DFT results

r²SCAN gives MoFe₂B₄ in Immm a volume of 8.3 Å³/atom. Experimentally, MoFe2B4 (Immm) has a volume of 8.47 Å³/atom (diffraction).
r²SCAN predicts that WCr₂PtN in P4/mmm has a bulk modulus of 238 GPa.
r²SCAN gives FeAl (iron monoaluminide) in Pm3̄m (ε_biax = +0.8% in the (111) plane) (remark: doubtful: the cell's symmetry or starting geometry may have kept it from a lower structure) a density of states within about 0.2 eV of the Fermi level of 0.810 states/eV per atom, a mean Fermi velocity of 4.107 10⁵ m/s, a spin polarisation near the Fermi level of -61.29 %, a largest spin moment on one atom of 2.198 μB, an energy relative to the unstrained cell of -19.84 meV/atom and a mean in-plane stress, positive in tension of -4.856 GPa. When unstrained FeAl (Pm-3m) is measured, the ordered moment is 0 μB (for Fe).
GGA-PBEsol predicts that NdIrP in I41md has a lattice constant a of 4.013 Å, a lattice constant c of 14.18 Å, a density of 10.69 g/cm³ and a mean distance to the nearest neighbour of 2.574 Å. When it is measured, a = 4.065, c = 14.221 Å (X-ray diffraction).